Calculated properties

| Compound | Symmetry | Case | Functional | Result | experiment |
|---|---|---|---|---|---|
| trigonal InO6Sc3 | #164 | - | GW (G0W0 from HSE06) | computed minimum direct energy gap 4.838 eV | - |
| tetragonal Li3NaTe2 | #115 | - | DD-r²SCANH | computed minimum direct energy gap 4.045 eV | - |
| tetragonal Ga4InP5 | #82 | - | SCAN+rVV10 | computed minimum direct energy gap 1.863 eV | - |
| trigonal AgCs2F6Ga | #164 | lattice fixed to that of AgTl2GaF6 | DFT (PBEsol) | computed minimum direct energy gap 3.184 eV | - |
| rhombohedral Bi2CaO6Zr | #146 | - | r²SCAN+D3(BJ) | computed minimum direct energy gap 3.696 eV | - |
| CsRbK2Cd4As4 | C2/m | +2.4% uniaxial strain along [001], other dimensions held | hybrid DFT (HSE06) | computed minimum direct energy gap 0.365 eV | - |
| monoclinic PbSe3SrTeZn2 | #6 | - | GW (G0W0 from HSE06) | computed minimum direct energy gap 2.601 eV | - |
| CsScCdBr6 | P312 | - | r²SCAN+SOC | computed minimum direct energy gap 3.291 eV | - |
| tetragonal Bi2CsMg2Rb | #99 | - | HISS+SOC | computed minimum direct energy gap 0.567 eV; direction-averaged hole mass mh (harmonic mean) 0.294 m₀ | - |
| Rb3AuSeS | R3c | on the lattice of K3AuSeS | DFT (r2SCAN) | computed minimum direct energy gap 2.768 eV | - |
| trigonal Al3InP4 | #156 | shear strain of +6.75% between the [0001] and [1-100] directions | PBEsol+SOC | computed minimum direct energy gap 1.581 eV | - |
| α-PbO2-type germania | - | - | HSEsol | computed minimum direct energy gap 3.912 eV | GeO2 (rutile, P42/mnm): band gap = 4.6 eV (single crystal, spectroscopic ellipsometry) |
| hexagonal AsBa | #187 | - | DFT (r2SCAN) | computed minimum direct energy gap 1.085 eV | - |
| orthorhombic Ge3O8Sn | #47 | - | DFT (r2SCAN) | computed minimum direct energy gap 1.952 eV | - |
| orthorhombic AlB4N5 | #44 | ε_biax = +1% in the (001) plane | DFT (r2SCAN) | computed minimum direct energy gap 3.849 eV | - |
| trigonal O6PtSrTe | #149 | ε_biax = -4.5% in the (0001) plane | hybrid DFT (HSE06) | computed minimum direct energy gap 4.655 eV | - |